First-principles data

Formula  Space group  Case  Method  Result  experimental value
MnCoGa  No. 107  -  DFT-r2SCAN  mass density 7.94 g/cm³; ΔE vs. competing phases -6 meV atom⁻¹; atomisation energy per atom 3.85 eV atom⁻¹; density of states at the Fermi level 0.17 per eV per atom  -
MgIrSn  No. 62  neutral Vac_Mg center  DFT-r2SCAN  net moment change per monovacancy (ΔM_vac) 0.00 μ_B  -
LaBi3Ni4O12  P1  -  r2SCANh  largest site-resolved magnetic moment 1.65 μ_B; μ_0M_s 0.00 T; lowest energy among non-FM spin configurations, referenced to FM -71 meV per magnetic atom  -
ScTe  P63/mmc  (10-11) surface  DFT-r2SCAN  specific surface energy 0.65 J m⁻²  -
Mg2GaSbN4  Pmn21  -  DFT-r2SCAN  self-trapped hole (STH) level above E_v 0.53 eV; hole self-trapping energy 0.15 eV  -
zinc-blende AlP  -  -  B3LYP  average volume per atom 21.0 Å³ per atom  -
V2SnC MAX phase  No. 194  -  DFT-r2SCAN  average volume per atom 13.5 Å³ per atom  -
La2MgMoO6  No. 2  -  DFT-HSE06  computed E_g^dir 1.83 eV  -
La28CoPd11  Cm  -  DFT-r2SCAN  mass density 6.95 g/cm³; ΔE vs. competing phases 3 meV atom⁻¹; atomisation energy per atom 4.49 eV atom⁻¹; density of states at the Fermi level 1.00 per eV per atom  -
perovskite BiInO3  No. 33  (110) surface plane  DFT-r2SCAN  specific surface energy 0.85 J m⁻²  -
Cs2K4Zn2O5  No. 136  (101) surface plane  DFT-r2SCAN  specific surface energy 0.30 J m⁻²  -
CrIr3  No. 221  -  DFT-r2SCAN  spontaneous volume magnetostriction ω_s relative to the non-magnetic state 1.89 %; unit-cell deformation Σ_M between spin-polarised and non-spin-polarised structures 0.36 %  -
inverse trirutile Cr2WO6  No. 136  -  r2SCAN+U+rVV10  average volume per atom 10.3 Å³ per atom  volume = 10.28 Å³/atom (diffraction)
PbBi2NiO6  P21/c  -  r2SCAN+rVV10  formation energy -1.19 eV atom⁻¹  -
double perovskite LiBa2OsO6  -  -  DFT-r2SCAN  modulus of rigidity (G) 46 GPa; E-modulus 118 GPa  -
SmCoB  No. 129  -  DFT-r2SCAN  average volume per atom 16.6 Å³ per atom  -